Calculated properties

formula  space group  case  method  remark  result  experiment
ZnMg2O3  Immm  neutral missing Zn atom, in-plane biaxial strain of +1.5%, (001) orientation (pseudocubic {110}), 30-atom simulation cell  PBE  -  computed widest gap in the density of states around EF 3.213 eV; computed E_gap (HOMO-LUMO) 0.000 eV  -
Ge2Si5C5  Cm  -  PBEsol  -  mean atomic volume 15.6 Å³/atom  -
Rh2O3(II)-type In2O3  -  (010) slab, 11.0-Å-thick slab  BLYP  -  CBM depth below vacuum 5.73 eV  In2O3 (Ia-3): electron affinity = 4.5 eV
MoWGeSi3  Cm  -  SevenNet-0 (machine-learned potential)  -  B0 200 GPa  -
CdMgSTe  R3m  (11-20) slab, 8.6-Å-thick slab  LDA  -  ionization potential 5.86 eV  -
In2NAs  R3m  (11-20) slab, 7.7-Å-thick slab  PBEsol  -  ionization potential 4.83 eV  -
Sc3C2F  P-3m1  neutral missing F atom, simulation box of 24 atoms  PBEsol  doubtful: the moment doesn't fit the electron count, so bands are partly filled on this k-mesh  net μ_spin per cell 0.501 Bohr magnetons; max. atomic spin moment ms 0.025 Bohr magnetons  -
LiNbO3-type TaLiO3  -  (11-20) slab, 7.8-Å-thick slab  PBE0@PBE  -  computed band gap 5.57 eV  bulk TaLiO3 (R3c): optical gap = 4.64 eV (single crystal, optical absorption)
Ta2O5  Pmmn  (010) surface, 6.5 Å film  SevenNet-0 (machine-learned potential)  -  specific surface energy 0.61 J/m^2  -
AlInAsSb  R3m  (11-20) slab, 8.6-Å-thick slab  MACE-MPA-0 (machine-learned potential)  -  specific surface energy 0.34 J/m^2  -
Al4TeSe2S  P3m1  neutral S vacancy, 32-atom cell, from the pure elements  PBE+D3(BJ)  -  defect formation energy 4.10 eV  -
Tl2RbCsBrCl5  Imm2  -  PBEsol+D3(BJ)  -  mean atomic volume 33.4 Å³/atom  -
Si3Ge  Imm2  -  HSE06@PBE  -  computed band gap 0.83 eV  -
Bi5SbTe9  Cm  -  PBE+D3(BJ)  -  average interlayer distance d 10.09 Å  -
Zn5Hg3Se8  Pm  -  MACE-MPA-0 (machine-learned potential)  -  E_f -0.51 eV/atom  -
SnSiGe2  I-42d  (110) slab, H-capped slab of thickness 6.3 Å  PBE  -  CBM depth below vacuum 3.51 eV  -
In2AlGaO6  Pm  -  PBEsol  -  electron band mass 0.20 m_0  -
Pt2Ni2GeSi3  Pm  -  RPBE  doubtful: it includes the strain energy of another functional's geometry  E_f -0.47 eV/atom  -
In2LaN3  P-3m1  neutral missing La atom, simulation box of 24 atoms  r²SCAN+D4  -  max. atomic spin moment ms 0.360 Bohr magnetons  -
In4Ga3AlN8  Cm  neutral Cu interstitial, 32-atom cell, from the pure elements  SevenNet-0 (machine-learned potential)  -  defect formation energy 2.69 eV  -
half-Heusler ZnLiP  -  (110) slab, 14.2-Å-thick slab  WC  -  computed band gap 1.04 eV  bulk ZnLiP (F-43m): band gap = 2.04 eV (direct)
SnBeP2  -  (110)-oriented film, roughly 10 angstroms thick, using the ordered phase's crystallographic axes  PBEsol  -  ionization potential 5.25 eV  -
orthorhombic perovskite TiBaO3  -  neutral missing Ba atom, 30-atom simulation cell, -2.4% equibiaxial strain parallel to (001)  PBEsol  doubtful: the moment doesn't fit the electron count, so bands are partly filled on this k-mesh  net μ_spin per cell 1.677 Bohr magnetons; max. atomic spin moment ms 0.133 Bohr magnetons  -
Ga2PAs  P3m1  (11-20) surface, 5.9 Å film  PBEsol  -  ionization potential 5.46 eV  -